Crystal, Symmetry, System, Functional, Remark, Result, experiment
Ni₂Se₃Sn, P3̄m1, -, DFT (LDA), -, formation energy -0.36 eV per atom, -
Sr6Mg23, Fm-3m, -, DFT (r2SCAN), -, shear modulus 18 GPa; Young's modulus 46 GPa, -
F₄₈Ga₇PdRh₈, R3̄, -, DFT (r2SCAN), -, volume 11.7 Å³ per atom, -
GeInSe₃, R3̄, -, vdW-DF3-opt2, -, formation energy -0.39 eV per atom, -
Ba2Ca2Al15, R-3m, (01-15) surface, DFT-PBEsol, -, surface energy 0.74 J/m², -
BiLiMgO₄, Imma, -, G0W0@r2SCAN (with r2SCAN's spin-orbit coupling added), -, calculated least direct gap by G0W0 with spin-orbit coupling 2.84 eV; calculated excess of the least direct gap over the band gap by G0W0 with spin-orbit coupling 0.00 eV, -
HgI₆Tl₄, P4/mnc, -, r2SCAN+rVV10, -, volume 37.0 Å³ per atom, volume = 37.56 Å³/atom (diffraction)
In₂O₇Si₂, C2/m, -, G0W0@r2SCAN, -, "calculated excess of the least direct gap over the band gap by G0W0, before the exciton 0.07 eV", -
Au₃Hg₂In₃Te₈, P4̄, -, r2SCAN+rVV10, -, density 7.35 g/cm³; energy above competing phases 52 meV/atom; cohesive energy 2.78 eV/atom; states at Fermi level 0.00 per eV per atom, -
GeSiS4, I-4, -, hybrid DFT (HSE06), -, calculated least direct gap 3.78 eV, -
InPd₆Pt, C2/m, -, DFT (r2SCAN), -, magnetic moment 0.00 μB per atom, -
CdAl4As4Se, R3m, -, "the study of doping limits (r2SCAN, against HSE06's band edges)", -, n-type doping limit below the conduction-band bottom 0.374 eV; p-type doping limit above the valence-band top 0.50 eV, -
Mo₃Si₃W₂(321) surface, Ibam, -, DFT (r2SCAN), -, surface energy 2.57 J/m², -
C₂Tb₃Th(0001) surface, R3̄m, -, vdW-DF3-opt2, -, work function 3.82 eV, -
CN₄Zr₅(101̄7) surface, R3̄m, -, DFT-PBEsol, -, surface energy 1.97 J/m², -
Nd2TeS2, P-3m1, -, HSE06+D3, 4f levels left out, calculated band gap 2.33 eV, -
Al₃Fe₄Si, P1̄, -, DFT (r2SCAN), -, density 5.23 g/cm³; energy above competing phases 154 meV/atom; cohesive energy 4.37 eV/atom; states at Fermi level 0.39 per eV per atom, -
C₁₆PdSi₁₅, I4̄2m, -, hybrid DFT (HSE06), -, calculated band gap 0.68 eV, -
BiRbTe₃Zn, Cmcm, "neutral Te-site vacancy, Te-rich", r2SCAN+rVV10, -, formation energy 1.80 eV, -
GaOsO4, I41md, -, DFT (r2SCAN), -, magnetic moment 0.00 μB per atom, -
Hf₃O₈Zr, I4̄2m, -, DFT (r2SCAN), -, density 9.37 g/cm³; energy above competing phases 43 meV/atom; cohesive energy 7.70 eV/atom, -
Sc2Zn2In, P4/mbm, -, DFT (r2SCAN), -, formation energy -0.46 eV per atom, -
La4CoCu3, Pm, -, r2SCAN+rVV10, -, volume 23.8 Å³ per atom, -
Ga₃Ru, P4₂/mnm, -, r2SCANh, -, calculated least direct gap 1.34 eV; calculated band gap with spin-orbit coupling 0.97 eV; density 7.40 g/cm³; energy above competing phases -83 meV/atom, -